Calculated properties

## orthorhombic Cd2HgSe3 in Imm2
PET-OMat-S (machine-learned potential) results
remark: without LO-TO splitting
top optical phonon: 176 cm⁻¹

## pyrite-type ZnO2, biaxially strained by +1% in the (001) plane
DFT (PBEsol) results
remark: without LO-TO splitting
top optical phonon: 863 cm⁻¹

## MnP-type ZrTe in Pnma
DFT (PBEsol) results
remark: without LO-TO splitting
top optical phonon: 213 cm⁻¹

## SrMgPdSi2 in I-4m2
PET-OMat-S (machine-learned potential) results
remark: without LO-TO splitting
top optical phonon: 371 cm⁻¹

## rhombohedral Cs2Rb2BeAsP in R3m, biaxially strained by +2.25% in the (0001) plane
r2SCAN meta-GGA results
remark: without LO-TO splitting
top optical phonon: 823 cm⁻¹

## Y6In2GaP3 in C2/m
DFT (PBEsol) results
remark: without LO-TO splitting
top optical phonon: 315 cm⁻¹

## cubic Rh3Ir in Pm-3m, -1.5% [001] uniaxial strain
r2SCAN meta-GGA results
remark: without LO-TO splitting
top optical phonon: 234 cm⁻¹

## chalcostibite CuSbS2 in Pnma, +1.2% biaxial strain in the (100) plane
r2SCAN meta-GGA results
remark: without LO-TO splitting
top optical phonon: 336 cm⁻¹
expt.: CuSbS2 (chalcostibite, Pnma): highest zone-centre phonon = 335 cm⁻¹ (film, Raman)

## CsRbIn2O2 in Cm
DFT (PBEsol) results
remark: without LO-TO splitting
top optical phonon: 382 cm⁻¹

## orthorhombic CaNiSe2 in Cmcm
DFT (PBEsol) results
remark: without LO-TO splitting
top optical phonon: 321 cm⁻¹

## cubic MgHf3N in Pm-3m
r2SCAN meta-GGA results
remark: without LO-TO splitting
top optical phonon: 528 cm⁻¹

## TiRu2RhAl2 in Cmmm, +2.4% uniaxial strain along [010], other dimensions held
HSE06 hybrid DFT results
remark: without LO-TO splitting
top optical phonon: 329 cm⁻¹

## cubic MoFeCoSi in F-43m
r2SCAN meta-GGA results
remark: without LO-TO splitting
top optical phonon: 302 cm⁻¹

## trigonal BeTe in P-3m1
HSE06+D3 results
remark: without LO-TO splitting
top optical phonon: 490 cm⁻¹
expt.: BeTe (F-43m): highest zone-centre phonon = 461 cm⁻¹ (film, Raman scattering)

## tetragonal MgZnSe2 in P-4m2, +2.25% [100]/[001] shear strain
DFT (PBEsol) results
remark: without LO-TO splitting
top optical phonon: 303 cm⁻¹

## 2-MnP4 in P-1, -2% biaxial strain in the (010) plane
DFT (PBEsol) results
remark: without LO-TO splitting
top optical phonon: 578 cm⁻¹

## trigonal Al3P2As in P3m1
GFN1-xTB (tight binding) results
remark: without LO-TO splitting
top optical phonon: 414 cm⁻¹

## rhombohedral LaRhF6 in R-3
DFT (PBEsol) results
remark: without LO-TO splitting
top optical phonon: 597 cm⁻¹

## Pt6CdAg3 in Pm, +2.25% biaxial strain in the (010) plane, other dimensions held
DFT (PBEsol) results
remark: without LO-TO splitting
top optical phonon: 190 cm⁻¹

## rhombohedral Hf2VC2 in R-3m
PET-OMat-S (machine-learned potential) results
remark: without LO-TO splitting
top optical phonon: 650 cm⁻¹

## hexagonal W2MoS4Se2 in P-6m2
GFN1-xTB (tight binding) results
remark: doubtful: it relaxed to a cell whose proportions differ from the given one's by over 8%; without LO-TO splitting
top optical phonon: 445 cm⁻¹

## GaAl4N5 in I-4, at 2.5 GPa
r2SCAN meta-GGA results
remark: without LO-TO splitting
top optical phonon: 752 cm⁻¹

## VIrGe in F-43m
r2SCAN meta-GGA results
remark: without LO-TO splitting
top optical phonon: 239 cm⁻¹

## tetragonal PoAlGaTe4 in I-4
r2SCAN meta-GGA results
remark: without LO-TO splitting
top optical phonon: 326 cm⁻¹

## tetragonal LuAu4 in I4/mmm, lattice parameters set to LaAu4 values
r2SCAN meta-GGA results
remark: without LO-TO splitting
top optical phonon: 158 cm⁻¹

## CrReNi8 in P4/m
HSE06 hybrid DFT results
remark: without LO-TO splitting
top optical phonon: 296 cm⁻¹

## cubic Mn3Ni in Pm-3m
MEAM (force field) results
remark: without LO-TO splitting
top optical phonon: 232 cm⁻¹

## orthorhombic Ti2MoAl5 in Pmm2
HSE06 hybrid DFT results
remark: without LO-TO splitting
top optical phonon: 371 cm⁻¹

## tetragonal Al4SnSiSe2 in I-4
DFT (PBEsol) results
remark: without LO-TO splitting
top optical phonon: 423 cm⁻¹

## tetragonal Ca2AuAg in P4/mmm
PET-OMAD-S (machine-learned potential) results
remark: without LO-TO splitting
top optical phonon: 199 cm⁻¹

## cubic PdIn2 in Fm-3m
HISS results
remark: without LO-TO splitting
top optical phonon: 153 cm⁻¹

## tetragonal AuGaTe2 in I-42d
DFT (PBEsol) results
remark: without LO-TO splitting
top optical phonon: 202 cm⁻¹